Simulation summary

r2SCAN+rVV10 gives RbInAl2Te5 (Cm, no. 8) a mean atomic volume of 35.9 Å^3/atom.
GGA-PBEsol predicts that Ac2HgCdGa6 (P-4m2) has a mean atomic volume of 22.0 Å^3/atom.
In experiments on BaZnPb (P63/mmc), the volume is 32.34 Å³/atom (diffraction). r²SCAN gives BaZnPb (P6_3/mmc, no. 194) a mean atomic volume of 33.0 Å^3/atom.
Experimentally, RhGa3 (Cmc21) has a volume of 15.56 Å³/atom (diffraction). r²SCAN gives RhGa3 (P4_2/mnm, no. 136) a mean atomic volume of 17.3 Å^3/atom.
r2SCAN+rVV10 predicts that AgGa3As2Se2 (P-4m2) has a mean atomic volume of 23.5 Å^3/atom.
rev-vdW-DF2 predicts that GeMo2Te5 (P3m1) has a mean atomic volume of 26.6 Å^3/atom.
Experiment gives Zr2Cu (I4/mmm) a volume of 19.33 Å³/atom (diffraction). r2SCAN+rVV10 predicts that Zr2Cu (I4/mcm, no. 140) has a mean atomic volume of 18.8 Å^3/atom.
r2SCAN+rVV10 gives GeCl2 (Pnma, no. 62) a mean atomic volume of 25.1 Å^3/atom.
r²SCAN gives Nd2TiO3S2 (Immm, no. 71) a mean atomic volume of 16.6 Å^3/atom.
r²SCAN predicts that KRhBi (P4/nmm, no. 129) has a mean atomic volume of 33.0 Å^3/atom.
r²SCAN gives CdBeF4 (I4_1/a, no. 88) a mean atomic volume of 10.6 Å^3/atom.
r²SCAN predicts that Na2PdH4 (I4/mmm, no. 139) has a mean atomic volume of 13.0 Å^3/atom.
r²SCAN predicts that ThFe2B6 (Immm, no. 71) (no spin) has a mean atomic volume of 9.1 Å^3/atom.
GGA-PBEsol gives PtAsS (P213) a mean atomic volume of 17.4 Å^3/atom.
GGA-PBEsol gives Pd2BeZn (P4/mmm) a mean atomic volume of 12.3 Å^3/atom.
GGA-PBEsol predicts that TaReP (Pnma, no. 62) has a mean atomic volume of 14.3 Å^3/atom.
Measurements on Zn2V2O7 (C2/m) find a volume of 12.71 Å³/atom (diffraction). r²SCAN gives α-Zn2V2O7 a mean atomic volume of 13.2 Å^3/atom.
HSE06 predicts that ThPN (P2_1/m, no. 11) has a mean atomic volume of 20.0 Å^3/atom.
r²SCAN gives KAu5Cd4 (P4/mmm, no. 123) a mean atomic volume of 21.0 Å^3/atom.
In the lab, KHgAs (P63/mmc) shows a volume of 29.24 Å³/atom (diffraction). r2SCAN+rVV10 predicts that KHgAs (Cmcm, no. 63) has a mean atomic volume of 31.2 Å^3/atom.
When BaN2 (C2/c) is measured, the volume is 18.37 Å³/atom (295 K, diffraction). r²SCAN predicts that BaN2 (C2/c) has a mean atomic volume of 18.5 Å^3/atom.
r²SCAN gives TbHgPb (P6_3mc, no. 186) a mean atomic volume of 26.5 Å^3/atom.
r2SCAN+rVV10 gives Li3Cu4Se4 (C2/m, no. 12) a mean atomic volume of 16.6 Å^3/atom.
r²SCAN gives Ir2AlGe2 (P-3m1, no. 164) a mean atomic volume of 15.8 Å^3/atom.